HfZrCN (space group P4/mmm) / DFT-PBEsol / volume: 12.0 Å³/atom
wurtzite GaAs (space group P63mc), uniaxially strained by +1.2% along [0001] / Tersoff (force field) / volume: 22.7 Å³/atom; vs observed: unstrained GaAs (F-43m): volume 22.59 Å³/atom (diffraction)